First-principles data

Calculations on BiCrO4 (space group P6222, #180) with r2SCAN+U (remark: the magnetic order is undecided) yield a maximum atomic magnetic moment μ_max of 0.79 μ_B, a J_s of 0.12 T, a Fermi-level spin polarization magnitude of 100 % and an energy of the lowest non-ferromagnetic order relative to the ferromagnetic state of 1 meV per magnetic atom.
Calculations on Cr2HZr (space group C2/m, #12) with DFT-PBE yield a maximum atomic magnetic moment μ_max of 0.56 μ_B, a J_s of 0.00 T, a Fermi-level spin polarization magnitude of 0.0 % and an energy of the lowest non-ferromagnetic order relative to the ferromagnetic state of -2 meV per magnetic atom.
Calculations on N3TaU (space group Cmcm, #63) with DFT-r2SCAN yield a maximum atomic magnetic moment μ_max of 1.26 μ_B, a J_s of 0.00 T and an energy of the lowest non-ferromagnetic order relative to the ferromagnetic state of -45 meV per magnetic atom.
With DFT-r2SCAN, we obtain for CGe3U5 (space group P63/mcm, #193) (remark: the magnetic order is undecided) a maximum atomic magnetic moment μ_max of 2.60 μ_B, a J_s of 0.83 T, a Fermi-level spin polarization magnitude of 83 % and an energy of the lowest non-ferromagnetic order relative to the ferromagnetic state of 3 meV per magnetic atom.
Calculations on FeLa2MnSi2 (space group P-4m2, #115) with DFT-r2SCAN (remark: the magnetic order is undecided) yield a maximum atomic magnetic moment μ_max of 3.48 μ_B, a J_s of 0.10 T and a Fermi-level spin polarization magnitude of 34 %.
With DFT-PBEsol, we obtain for F5FeKRb2 (space group P-421m, #113) a maximum atomic magnetic moment μ_max of 3.28 μ_B, a J_s of 0.00 T and an energy of the lowest non-ferromagnetic order relative to the ferromagnetic state of -18 meV per magnetic atom.
With DFT-r2SCAN, we obtain for cubic perovskite MoO3Pb (space group Pm-3m, #221) a maximum atomic magnetic moment μ_max of 0.84 μ_B, a J_s of 0.00 T and a Fermi-level spin polarization magnitude of 0.0 %.
Calculations on F5K2Mn (space group P-1, #2) with r2SCAN+U+rVV10 (remark: the magnetic order is undecided) yield a maximum atomic magnetic moment μ_max of 3.26 μ_B, a J_s of 0.37 T and an energy of the lowest non-ferromagnetic order relative to the ferromagnetic state of 0.0 meV per magnetic atom.
Calculations on AgF6Tl (space group P42/m, #84) with DFT-r2SCAN yield a maximum atomic magnetic moment μ_max of 0.93 μ_B, a J_s of 0.00 T and an energy of the lowest non-ferromagnetic order relative to the ferromagnetic state of -9.6 meV per magnetic atom.
Calculations on Cl6MnNaW (space group R3, #146) with r2SCAN+U yield a maximum atomic magnetic moment μ_max of 4.47 μ_B, a J_s of 0.11 T and an energy of the lowest non-ferromagnetic order relative to the ferromagnetic state of -34 meV per magnetic atom.
Calculations on CdCuF7Na2 (space group Imma, #74) with DFT-r2SCAN yield a maximum atomic magnetic moment μ_max of 1.16 μ_B, a J_s of 0.00 T and an energy of the lowest non-ferromagnetic order relative to the ferromagnetic state of -182 meV per magnetic atom.
Calculations on FeO (space group P42/mmc, #131) with r2SCANh yield a maximum atomic magnetic moment μ_max of 3.39 μ_B, a J_s of 0.00 T and an energy of the lowest non-ferromagnetic order relative to the ferromagnetic state of -94 meV per magnetic atom. In the lab, FeO (Fm-3m) shows an ordered moment of 4.03 μB (for Fe, for the composition Fe₀.₉₉O, at 8 K, by neutron diffraction, on a powder).
With r2SCAN+rVV10, we obtain for Zn2InCrTe4 (space group P-3m1) (remark: the magnetic order is undecided) a maximum atomic magnetic moment μ_max of 3.26 μ_B, a J_s of 0.16 T, a Fermi-level spin polarization magnitude of 76 % and an energy of the lowest non-ferromagnetic order relative to the ferromagnetic state of 2 meV per magnetic atom.
With DFT-PBE, we obtain for Au2GdMg (space group Fm-3m, #225) a maximum atomic magnetic moment μ_max of 6.97 μ_B, a J_s of 0.00 T, a Fermi-level spin polarization magnitude of 0.0 % and an energy of the lowest non-ferromagnetic order relative to the ferromagnetic state of 0.0 meV per magnetic atom.
Calculations on F4NiRb (space group P-62m, #189) with r2SCAN+U yield a maximum atomic magnetic moment μ_max of 0.92 μ_B, a J_s of 0.00 T and an energy of the lowest non-ferromagnetic order relative to the ferromagnetic state of -60 meV per magnetic atom.
With r2SCAN+U+rVV10, we obtain for VOCl2 (space group Imm2) a maximum atomic magnetic moment μ_max of 0.73 μ_B and a J_s of 0.00 T.